Simulation summary

LDA gives NaCdF3 (space group Pm-3m) an absorption edge at α = 10 μm⁻¹ of 4.501 eV, a 589 nm reflectivity of 4.456 %, a refractive index n (λ = 589 nm) of 1.535, an imaginary part of the refractive index at 589 nm of 0.000, a refractive index n (λ = 193 nm) of 1.372 and an imaginary part of the refractive index at 193 nm of 0.500.

PBEsol predicts that YSc2In3N6 (space group Cm) has a cell parameter a of 16.97 Å, a cell length b of 3.282 Å, a c of 5.654 Å, a mass density of 6.763 g cm⁻³, an average distance from each atom to its closest neighbor of 2.283 Å and a β (conventional cell) of 108.7 °.

MACE-MPA-0 (machine-learned potential) predicts that LaAu2ZnGe (space group P4/nmm) has a formation enthalpy of -0.6 eV per atom.

MACE-MPA-0 (machine-learned potential) predicts that Ni4LaSb2 (space group R-3m) has a cell volume per atom of 18 Å³ per atom.

PET-OMat-S (machine-learned potential) gives InAuMn (space group I4mm) an elastic stiffness coefficient c44 of 20.19 GPa, a Poisson's ratio νH in the Hill approximation of 0.378, an aggregate compressional wave velocity VP of 3.002 km/s, an isotropic aggregate VS of 1.331 km/s and a θD from elastic constants of 169.2 K.

PBEsol gives IrTaBaO6 (space group P312) a GH of 34.15 GPa, an aggregate Young's modulus Y (VRH) of 91.55 GPa, an elastic stiffness coefficient c11 of 180.8 GPa, an elastic stiffness coefficient c12 of 96.01 GPa, an elastic stiffness coefficient c13 of 64.81 GPa and an elastic stiffness coefficient c33 of 102.1 GPa.

PBEsol predicts that Ni2Pt3Fe (space group P1) (P1 atomic arrangement) has a theoretical band gap of 0.0 eV.

PBEsol gives MgZnW2O8 (space group P2) (remark: without LO-TO splitting) a highest Γ-point phonon frequency of 891 1/cm.

HLE17 predicts that W3S4Se2 (space group P3m1) has a theoretical band gap of 0.7 eV.

PBEsol predicts that tiemannite (HgSe) has a cell volume per atom of 29 Å³ per atom. Measurements on HgSe (F-43m) find a volume of 27.98 Å³/atom (diffraction).

PET-OMat-S (machine-learned potential) gives GaHg2AuSe3S (space group Cm) a cell volume per atom of 27 Å³ per atom.

vdW-DF-cx gives VK2Br6 (space group Fm-3m) (ferromagnetic (111) planes stacked antiferromagnetically) (remark: doubtful: it includes the strain energy of another functional's geometry) an energy relative to the solution obtained from ferromagnetic initial spins of 19.74 meV per V atom.